| formula | space group | case | method | remark | result | experiment |
|---|---|---|---|---|---|---|
| orthorhombic Sc4InAlN6 | Pmm2 | substitutional antimony on the nitrogen site (site 1 of 6), on 1 of 24 sublattice sites | HSE06 | - | lattice constant a 3.305 Å; lattice constant b 4.474 Å; lattice constant c 9.762 Å; mean distance from the doped site to its 6 nearest neighbours 2.651 Å; change in volume per atom 8.995 % | - |
| monoclinic In2AsSb(100) slab | C2/m | 13.5 Å thick | r2SCAN | - | mean distance to the nearest neighbour 2.760 Å; distance between the film's outermost nuclei 12.48 Å; shortest distance between two atoms 2.656 Å | - |
| rhombohedral W7Cr6(10-11) slab | R-3m | 12.4 Å thick | HSE06 | - | theoretical band gap 0.00 eV | - |
| L12 Ni3Ge | - | substitutional ruthenium on the germanium site, on 1 of 8 sublattice sites | r2SCAN | - | density of states within about 0.4 eV of the Fermi level 0.701 states/eV per atom; spin polarisation near the Fermi level -21.46 %; net spin moment of the cell 6.215 μB; largest spin moment on one atom 1.648 μB | - |
| Ti4SnSiN2 | P-6m2 | P substituting for N, 1 in 8 | vdW-DF3-opt1 | doubtful: it includes the strain energy of another functional's geometry | substitution energy 3.07 eV | - |
| Zr4ZnInC2 | P-6m2 | Cd substituting for Zn, 1 in 4 | r2SCAN+SOC | - | density of states within about 0.4 eV of the Fermi level 0.507 states/eV per atom | - |
| fergusonite LaNbO4 | - | - | r2SCAN | - | lattice constant a 7.390 Å; lattice constant b 11.56 Å; lattice constant c 5.235 Å | a = 7.358, b = 11.538, c = 5.213 Å (single crystal, single-crystal X-ray diffraction, on the paper's own axes) |
| Rb2MgCl2Br2 | I4/mmm | (100) surface, 12.5 Å film | PBEsol | - | electron affinity 1.97 eV | - |
| Mg2Ag3In | P-3m1 | - | PBEsol | - | lowest optical phonon at the zone centre (negative if imaginary) 61.61 cm⁻¹ | - |
| Sn2GeSiO8 | P2/m | - | QSGW | - | theoretical band gap 4.94 eV | - |
| MgNbCo2 | - | film with its surfaces parallel to the (110) planes, thickness ~11 Å, Ag replacing the outermost Mg atoms | HSE06 | - | work function 4.66 eV | - |
| tetragonal Co3NiCu3(100) slab | I4mm | 6.2 Å thick | PBEsol | - | work function 4.51 eV | - |
| rhombohedral BaSrPtZn(11-20) slab | R3m | 8.9 Å thick | r2SCAN | - | density of states within about 0.2 eV of the Fermi level 0.487 states/eV per atom | - |
| tetragonal SrAuCuSi2 | I-4m2 | - | r2SCAN | - | density of states within about 0.2 eV of the Fermi level 0.297 states/eV per atom | - |
| tetragonal NbAu4Ag(110) slab | P4/mmm | 6.1 Å thick | LDA | - | work function 4.96 eV | - |
| tetragonal Cs2Sr2AsSb | P4mm | neutral cesium-site vacancy (9-fold site), supercell size: 24 atoms | HISS | doubtful: the k-mesh, or the interpolation on it, may be too coarse | theoretical widest gap near the Fermi level 1.775 eV | - |